Crystal	Symmetry	System	Theory	Remark	Result	observed
CsYSn2O6	I-42m	-	DFT (PBE)	doubtful	reciprocal of the direction-averaged inverse hole effective mass 2.662 m_e	-
MoNbN2	P-6m2	-	DFT (PBE)	-	enthalpy of formation -0.6 eV/atom	-
TaPtS2Se2	C2/m	-	r2SCAN+rVV10	-	mean density of states in a window of roughly ±0.2 eV centred on E$_{F}$ 0.535 states/eV per atom	-
KCoZrF7	Cmcm	-	PBE+U	-	net spin moment 0.3 μ_B/atom	-
cubic SrTiO3	Pm-3m	-1% uniaxial strain along [001]	AM05	-	energy relative to the unstrained structure 1.133 meV/atom; uniaxial stress (+ tensile, − compressive) -3.087 GPa	-
Pt$_{3}$PdTe$_{4}$	Cm	-	r2SCAN meta-GGA	-	theoretical band-gap energy 0.0 eV	-
Nb$_{2}$NaKO$_{6}$	R3	-	DFT (PBE)	-	V/N 14 A^3/atom	-
ZrTiSe4	-	sheet, +0.8% biaxial strain in its plane	GFN1-xTB (tight binding)	without LO-TO splitting	ω$_{max}$(Γ) 234 1/cm	-
Pb$_{2}$STe	R$\bar{3}$m	biaxially strained by +1% in the (11$\bar{2}$0) plane	DFT (PBEsol)	-	V/N 30 A^3/atom	-
Sn$_{2}$W$_{2}$S$_{5}$Te$_{3}$	P3m1	-	LAK	doubtful: it includes the strain energy of another functional's geometry	enthalpy of formation -0.2 eV/atom	-
NiRu	R$\bar{3}$m	-	r2SCAN meta-GGA	-	mean density of states in a window of roughly ±0.2 eV centred on E$_{F}$ 1.194 states/eV per atom; avg. Fermi velocity v$_{F}$ 4.038 10⁵ m/s	-
MoW$_{2}$Si$_{6}$	C222	-	PET-OMAD-S (machine-learned potential)	-	enthalpy of formation -0.5 eV/atom	-
Zn$_{4}$SeTe$_{3}$	Pmm2	-	Stillinger-Weber (force field)	-	VRH shear modulus G 25.72 GPa; aggregate Young's modulus Y (VRH) 68.01 GPa; Poisson's ratio from the Hill-averaged bulk and shear moduli 0.322; isotropic aggregate V$_{P}$ 4.192 km/s; aggregate shear-wave velocity V$_{S}$ 2.148 km/s; Θ$_{D}$ (elastic) 239.0 K	-
Zn$_{4}$GeSiO$_{8}$	I$\bar{4}$	-	SevenNet-l3i5 (machine-learned potential)	-	min. optical phonon freq. at Γ (imag. as negative) 96.94 1/cm	-
SrAl2PbO6	P4/mmm	at 2 GPa	DFT-LDA	-	V/N 10 A^3/atom	-
AlGa$_{3}$N$_{4}$	P3m1	-	DFT (PBE)	-	min. optical phonon freq. at Γ (imag. as negative) 108.6 1/cm	-
B$_{2}$PN	-	2D slab, uniaxial Δa/a$_{0}$ = +0.8%, with a the shortest lattice vector	DFT (PBEsol)	doubtful: the differences between the cells may be largely numerical noise or rounding	average electron effective mass 0.55 m_e	-
GaMg$_{3}$N	Pm$\bar{3}$m	-	DFT (PBEsol)	-	B$_{0}$ 78 GPa	-
InBAsSb	Pmm2	-	DFT (PBEsol)	-	lattice parameter along the a axis 3.428 Å; unit cell dimension b 4.049 Å; lattice parameter c 6.420 Å; ρ 6.006 g cm⁻³; average distance from each atom to its closest neighbor 2.280 Å; shortest bond length from B to its first coordination sphere 2.066 Å	-
ZrSSe	-	2D slab	HSEsol	doubtful	IP 7.1 eV	-
Pd3Ag	I4/mmm	-	EAM (force field)	without LO-TO splitting	ω$_{max}$(Γ) 206 1/cm	-
Hg$_{3}$Cd$_{3}$S$_{5}$Se	Cm	-	mBJ	-	theoretical E$_{g}$ (direct) 1.194 eV	-
SrHfSi3O9	P-6c2	constrained to the BaHfSi3O9 lattice	DFT (PBEsol)	-	theoretical band-gap energy 4.5 eV	-
HGaO$_{2}$	Pa$\bar{3}$	-	HSE06@PBE	-	theoretical E$_{g}$ (direct) 3.969 eV	HGaO2 (Pnma): band gap 4.9 eV (nanostructure, UV-vis absorption)